Within r2SCAN, LaNiGe3 (space group I4mm) is found to have a lattice constant a of 4.406 angstrom, a unit cell dimension c of 9.678 angstrom, a crystal density of 7.343 g/cm^3, a mean nearest-neighbour (NN) spacing of 2.540 angstrom and a minimum nearest-neighbour distance of 2.352 angstrom.

Within PBEsol, a substitutional Zn impurity at the Co site in NbVCo2 (space group P4/mmm) (1 in 16) is found to have a lattice constant a of 2.791 angstrom, a unit cell dimension c of 6.506 angstrom, an average distance from the dopant site to its 4 nearest neighbors of 2.544 angstrom and a relative change in volume per atom of 1.045 %.

ZrTi2Pt3Si3 (space group P3m1) was studied in r2SCAN, where its lattice constant a equals 4.203 angstrom, its unit cell dimension c equals 10.34 angstrom, its crystal density equals 8.990 g/cm^3, its mean nearest-neighbour (NN) spacing equals 2.537 angstrom and its minimum nearest-neighbour distance equals 2.515 angstrom.

Within PBEsol, V4N (space group Pm-3m) is found to have a lattice constant a of 3.884 angstrom, a crystal density of 6.172 g/cm^3, a mean nearest-neighbour (NN) spacing of 2.103 angstrom and an average bond length from V to its 2 closest atoms of 2.143 angstrom.

Experimentally, U2N2Te (I4/mmm) has a = 3.963 Å. U2N2Te (space group I4/mmm) was studied in PBEsol, where its lattice constant a equals 3.829 angstrom and its unit cell dimension c equals 12.37 angstrom.

Within r2SCAN, Sc4SbBi3 (space group P2/c) is found to have a lattice constant a of 7.327 angstrom, a unit-cell parameter b of 8.445 angstrom, a unit cell dimension c of 7.325 angstrom and a cell angle beta (conventional cell) of 109.5 deg.

Within r2SCAN, V substituting for Mo (site 2 of 4) in TiMo7 (space group P4/mmm) (1 in 28) is found to have a lattice constant a of 4.445 angstrom, a unit cell dimension c of 6.286 angstrom, an average distance from the dopant site to its 8 nearest neighbors of 2.718 angstrom and a relative change in volume per atom of -0.438 %.

A substitutional Ga impurity at the C site in NaHCN2 (space group Pbcm) (1 in 8) was studied in HSE06, where its lattice constant a equals 3.609 angstrom, its unit-cell parameter b equals 10.74 angstrom, its unit cell dimension c equals 6.467 angstrom, its average distance from the dopant site to its 2 nearest neighbors equals 1.744 angstrom and its relative change in volume per atom equals 4.167 %.

Within r²SCAN+D3(BJ), a substitutional Lu impurity at the Nb site (site 2 of 2) in niobium diselenide (NbSe2) (space group P63/mmc) (1 in 12) is found to have a lattice constant a of 3.512 angstrom, a unit cell dimension c of 24.95 angstrom, an average distance from the dopant site to its 6 nearest neighbors of 2.744 angstrom and a relative change in volume per atom of 2.214 %.

In substituting for Sn (site 2 of 2) in CuSn2Sb3 (space group Cc) (1 in 12) was studied in r2SCAN, where its lattice constant a equals 7.761 angstrom, its unit-cell parameter b equals 13.42 angstrom, its unit cell dimension c equals 7.733 angstrom, its average distance from the dopant site to its 4 nearest neighbors equals 2.837 angstrom and its relative change in volume per atom equals -0.333 %.

zirconium monosulfide (ZrS) (space group I41md) was studied in r2SCAN, where its lattice constant a equals 3.445 angstrom and its unit cell dimension c equals 12.06 angstrom.

Rb2PoCl6 (space group I4/m) was studied in r2SCAN, where its lattice constant a equals 7.277 angstrom and its unit cell dimension c equals 10.68 angstrom.

Within r²SCAN+D3(BJ), In5GaTeSe5 (space group P3m1) is found to have a lattice constant a of 4.028 angstrom and a unit cell dimension c of 25.31 angstrom.

A substitutional Bi impurity at the Sn site in SnGaF5 (space group C2/c) (16.7% Bi) was studied in PBEsol (remark: doubtful: the cells may differ in a second way, such as a distortion that only some of them made, so their differences needn't come from the stated change), where its lattice constant a equals 9.038 angstrom, its unit-cell parameter b equals 6.784 angstrom, its unit cell dimension c equals 7.736 angstrom, its average distance from the dopant site to its 4 nearest neighbors equals 2.304 angstrom and its relative change in volume per atom equals 4.444 %.

Within r2SCAN, VCuZn6 (space group P4/mmm) is found to have a lattice constant a of 3.957 angstrom and a unit cell dimension c of 6.844 angstrom.

Within r2SCAN, a substitutional Sn impurity at the Mg site (next to 3 Ag, 4 Au, 6 Mg and 1 Rh) in Mg4RhAu2Ag (space group R-3m) (1 in 16) is found to have a lattice constant a of 4.556 angstrom, a unit cell dimension c of 22.61 angstrom, an average distance from the dopant site to its 14 nearest neighbors of 3.047 angstrom and a relative change in volume per atom of 1.109 %.

Ir substituting for Co in CoCl3 (space group C2/m) (1 in 8) was studied in r²SCAN+rVV10, where its lattice constant a equals 5.759 angstrom, its unit-cell parameter b equals 9.975 angstrom, its unit cell dimension c equals 5.930 angstrom, its average distance from the dopant site to its 6 nearest neighbors equals 2.334 angstrom and its relative change in volume per atom equals 1.356 %.

When SnSb2Te4 (R-3m) is measured, a = 4.31, c = 41.7 Å (diffraction). SnSb2Te4 (space group R-3m) was studied in rVV10, where its lattice constant a equals 4.437 angstrom and its unit cell dimension c equals 41.93 angstrom.

A substitutional Re impurity at the Mo site in Nb3Mo3AgAl (space group R3) (8.33% Re) was studied in r2SCAN, where its lattice constant a equals 7.211 angstrom, its unit cell dimension c equals 8.778 angstrom, its average distance from the dopant site to its 14 nearest neighbors equals 2.941 angstrom and its relative change in volume per atom equals -0.412 %.

A substitutional Cl impurity at the O site in Zr3O (space group R-3c) (1 in 8) was studied in r2SCAN, where its lattice constant a equals 5.696 angstrom, its unit cell dimension c equals 15.75 angstrom, its average distance from the dopant site to its 6 nearest neighbors equals 2.458 angstrom and its relative change in volume per atom equals 2.421 %.

Within r2SCAN, a substitutional Sc impurity at the Hf site (10-fold site) in Hf3In4 (space group P4/mbm) (1 in 12) is found to have a lattice constant a of 10.24 angstrom, a unit cell dimension c of 3.109 angstrom, an average distance from the dopant site to its 10 nearest neighbors of 3.116 angstrom and a relative change in volume per atom of 0.191 %.

In experiments on Mn3Si (Fm-3m), a = 5.728 Å (DO3, powder, X-ray diffraction). D03 trimanganese silicide was studied in PBEsol (remark: doubtful), where its lattice constant a equals 5.564 angstrom.

Within r2SCAN, ZrTi2Mo (space group P4/mmm) is found to have a lattice constant a of 3.235 angstrom and a unit cell dimension c of 6.910 angstrom.

silicon carbide (SiC) (space group P3m1) was studied in r2SCAN, where its lattice constant a equals 3.077 angstrom and its unit cell dimension c equals 12.59 angstrom.

NbNi2Al3 (space group P4/mmm) was studied in r2SCAN, where its lattice constant a equals 2.870 angstrom and its unit cell dimension c equals 9.694 angstrom.

HBiSe2O6 (space group Cmc21) was studied in rVV10, where its lattice constant a equals 5.779 angstrom, its unit-cell parameter b equals 6.786 angstrom, its unit cell dimension c equals 17.47 angstrom, its crystal density equals 4.497 g/cm^3, its mean nearest-neighbour (NN) spacing equals 1.637 angstrom and its average interlayer spacing equals 8.736 angstrom.

A substitutional vanadium impurity at the Nb site in B-niobium pentoxide (space group C2/c) (12.5% V) was studied in HSE06, where its lattice constant a equals 12.64 angstrom, its unit-cell parameter b equals 4.865 angstrom, its unit cell dimension c equals 5.559 angstrom, its average distance from the dopant site to its 6 nearest neighbors equals 1.921 angstrom and its relative change in volume per atom equals -1.524 %.

Fe3Ga (space group Cmcm) was studied in PBEsol, where its lattice constant a equals 5.096 angstrom, its unit-cell parameter b equals 8.823 angstrom, its unit cell dimension c equals 4.113 angstrom, its crystal density equals 8.521 g/cm^3, its mean nearest-neighbour (NN) spacing equals 2.469 angstrom and its average bond length from Ga to its 12 closest atoms equals 2.556 angstrom.

Within r²SCAN+D3(BJ), GaAlTe2 (space group P-6m2) is found to have a lattice constant a of 4.078 angstrom and a unit cell dimension c of 17.12 angstrom.

A substitutional Ba impurity at the Y site in GdFeO3-type YVO3 (25% Ba) was studied in r2SCAN, where its lattice constant a equals 5.515 angstrom, its unit-cell parameter b equals 7.749 angstrom, its unit cell dimension c equals 5.396 angstrom, its average distance from the dopant site to its 8 nearest neighbors equals 2.698 angstrom and its relative change in volume per atom equals 2.685 %.

A substitutional Mn impurity at the Si site in α-iron disilicide (1 in 16) was studied in r2SCAN, where its lattice constant a equals 2.681 angstrom, its unit cell dimension c equals 5.167 angstrom, its average distance from the dopant site to its 5 nearest neighbors equals 2.480 angstrom and its relative change in volume per atom equals 1.234 %.

Pb substituting for Al (next to 6 Al, 4 Ni and 4 Ru) in RuRhNiAl3 (space group P4mm) (16.7% Pb) was studied in r2SCAN, where its lattice constant a equals 3.033 angstrom, its unit cell dimension c equals 8.868 angstrom, its average distance from the dopant site to its 14 nearest neighbors equals 2.814 angstrom and its relative change in volume per atom equals 6.429 %.